Computed values

orthorhombic lanthanum scandate; DFT-PBEsol; volume: 13.1 Å³/atom; vs observed: volume 13.31 Å³/atom (diffraction)
BiTe (P-3m1); DFT-PBEsol; volume: 33.6 Å³/atom; vs observed: volume 33.94 Å³/atom (diffraction)
Sc₅Zr₅N₄ (#164); DFT (r2SCAN); volume: 16.6 Å³/atom
Ba2SrWO6 (C2/m); DFT (r2SCAN); volume: 15.8 Å³/atom
Ca₅Mg₄V₆O₂₄ (#98); hybrid DFT (HSE06); volume: 12.3 Å³/atom
Bi₂MoO₅Cl₂ (#13); r2SCAN+rVV10; volume: 16.6 Å³/atom
Rb3RhIrI9 (P-6m2); vdW-DF-cx; volume: 37.8 Å³/atom
Nb₈FeSi₃ (#89); DFT (r2SCAN); volume: 16.2 Å³/atom
Mn4FeGa (C2/m); DFT (r2SCAN); volume: 13.3 Å³/atom
Zr₃In₂N₂ (#164); r2SCAN+rVV10; volume: 16.5 Å³/atom
ordered Rb₀.₅Li₀.₅Sn (#15); r2SCAN+rVV10; volume: 33.4 Å³/atom
ordered In₀.₈Ga₀.₂As (#4); hybrid DFT (HSE06); volume: 27.2 Å³/atom
Ti₄C₂Bi₂O (#164); DFT (r2SCAN); volume: 15.6 Å³/atom
silver tantalate (AgTaO₃) (#15); hybrid DFT (HSE06); volume: 14.8 Å³/atom; vs observed: AgTaO3 (R3c): volume 12.10 Å³/atom (diffraction)
TiTa2ZnC2 (P63/mmc); DFT (r2SCAN); volume: 13.0 Å³/atom
SrLaCoRuSi2 (P-4m2); DFT (r2SCAN); volume: 22.8 Å³/atom